Calculated properties

When Li2SrAs2 in I4/mmm (start: HSE06) is calculated with GW (G0W0@HSE06), the calculated band gap E$_g$ is 0.7 eV.
We ran r²SCAN+U fit to orders, Monte Carlo on Mn$_3$TiO$_6$ in R3, no. 146 (transition: Curie) and found that its Curie temperature from energy mapping is 127 K.
When Li$_2$B$_2$O$_5$ in Cmcm, no. 63 is calculated with DFT-PBE, the calculated band gap E$_g$ is 3.5 eV.
When LaZnSbO in P4/nmm, no. 129 is calculated with DFT-PBE, the cell volume per atom is 22 Å3/atom.
When Li$_3$BO$_3$ in R3c, no. 161 is calculated with DFT-r2SCAN, the cell volume per atom is 8 Å3/atom. As measured, Li3BO3 (P21/c) has a volume of 8.74 Å³/atom (diffraction).
We ran DFT-r2SCAN on CoNi$_4$Zn$_2$Al$_3$ in P4/mmm, no. 123 and found that its shear modulus μ is 67 GPa and its elastic modulus (E) is 178 GPa.
When La$_2$PdH$_4$O$_2$ in Cmce, no. 64 is calculated with DFT-r2SCAN, the total magnetic moment per atom is 0.0 μB/atom.
When LiNbTeO$_6$ in R3, no. 146 is calculated with DFT-r2SCAN, the cell volume per atom is 11 Å3/atom.
When Li$_3$Zn$_2$B$_2$O$_5$(BO$_3$) in Cm, no. 8 is calculated with DFT-HSE06, the calculated direct band gap is 5.56 eV.
When Rb$_2$SrMgBi$_2$ in Pmc2$_1$, no. 26 is calculated with r²SCAN+rVV10, the cell volume per atom is 37 Å3/atom.
We ran DFT-r2SCAN on Mn$_2$Ni$_2$Sb in P3m1, no. 156 and found that its cell volume per atom is 15 Å3/atom.
When Be(OH)$_2$ in I-43m, no. 217 is calculated with r²SCAN+rVV10, the mass per unit volume is 1.42 g/cm3 and the atomisation energy per atom is 4.62 eV atom⁻¹. In the lab, Be(OH)2 (P212121) shows a density of 1.909 g/cm³ and a cohesive energy of 517.98 kcal/mol (single crystal, atomization enthalpy at 298.15 K).
When SrCaMnSb$_2$ in Pna2$_1$, no. 33 is calculated with DFT-r2SCAN, the total magnetic moment per atom is 0.0 μB/atom.
We ran r²SCAN+rVV10 on AgLaLi₂P₂ in No. 156 and found that its mass per unit volume is 4.92 g/cm3 and its atomisation energy per atom is 3.95 eV atom⁻¹.
When BeCrN$_2$ in P6$_3$mc, no. 186 is calculated with DFT-r2SCAN, the mass per unit volume is 4.88 g/cm3, the energy above the convex hull of competing phases is 167 meV per atom and the atomisation energy per atom is 4.99 eV atom⁻¹.
When Fe$_7$Rh$_9$ in Pm-3m, no. 221 is calculated with DFT-r2SCAN, the mass per unit volume is 10.09 g/cm3, the energy above the convex hull of competing phases is 39 meV per atom, the atomisation energy per atom is 5.27 eV atom⁻¹ and the electronic density of states at the Fermi level N(E$_F$) is 0.53 per eV per atom.